Simulation summary

With PBEsol on HSE06 bands + spin-orbit coupling, we obtain for aluminium monotelluride (R3̄m) (-1.5% biaxial strain in the (0001) plane) a directionally averaged electron mobility at 300 K of 109.9 cm² V⁻¹ s⁻¹, an electron mobility at 300 K averaged over directions in the strained plane of 81.69 cm² V⁻¹ s⁻¹, a mobility of electrons along the normal to the strained plane at T = 300 K of 166.2 cm² V⁻¹ s⁻¹, a directionally averaged hole mobility at 300 K of 178.5 cm² V⁻¹ s⁻¹, a hole mobility at 300 K averaged over directions in the strained plane of 74.62 cm² V⁻¹ s⁻¹ and a μp normal to the strained plane at 300 K of 386.2 cm² V⁻¹ s⁻¹.

Calculations on wurtzite cadmium(II) selenide (P6₃mc) (-0.75% uniaxial strain along [11-20]) with PBEsol on HSE06 bands + spin-orbit coupling yield a directionally averaged electron mobility at 300 K of 737.0 cm² V⁻¹ s⁻¹, a longitudinal electron mobility (parallel to stress, 300 K) of 729.0 cm² V⁻¹ s⁻¹, an average electron mobility perpendicular to the stress at 300 K of 741.0 cm² V⁻¹ s⁻¹, a directionally averaged hole mobility at 300 K of 42.03 cm² V⁻¹ s⁻¹, a hole mobility along the stress direction at 300 K of 56.08 cm² V⁻¹ s⁻¹ and a mean hole mobility transverse to the applied stress at 300 K of 35.00 cm² V⁻¹ s⁻¹. Measurements on unstrained CdSe (P63mc) find an electron mobility of 650 cm²/(V s) (295 K). Measurements on unstrained CdSe (hexagonal (α), P63mc) find a hole mobility of 75 cm²/(V s).

Calculations on indium(II) oxide (I4/mmm) (-1% biaxial strain in the (001) plane) with PBEsol on HSE06 bands + spin-orbit coupling yield a directionally averaged electron mobility at 300 K of 721.8 cm² V⁻¹ s⁻¹, an electron mobility at 300 K averaged over directions in the strained plane of 490.7 cm² V⁻¹ s⁻¹, a mobility of electrons along the normal to the strained plane at T = 300 K of 1184 cm² V⁻¹ s⁻¹, a directionally averaged hole mobility at 300 K of 73.67 cm² V⁻¹ s⁻¹, a hole mobility at 300 K averaged over directions in the strained plane of 6.431 cm² V⁻¹ s⁻¹ and a μp normal to the strained plane at 300 K of 208.1 cm² V⁻¹ s⁻¹.

With PBEsol on HSE06 bands + spin-orbit coupling, we obtain for Ba2AuSb (Fm-3m) (+3% biaxial strain in the (001) plane) a directionally averaged electron mobility at 300 K of 281.2 cm² V⁻¹ s⁻¹, an electron mobility at 300 K averaged over directions in the strained plane of 344.3 cm² V⁻¹ s⁻¹, a mobility of electrons along the normal to the strained plane at T = 300 K of 155.1 cm² V⁻¹ s⁻¹, a directionally averaged hole mobility at 300 K of 89.27 cm² V⁻¹ s⁻¹, a hole mobility at 300 K averaged over directions in the strained plane of 67.75 cm² V⁻¹ s⁻¹ and a μp normal to the strained plane at 300 K of 132.3 cm² V⁻¹ s⁻¹.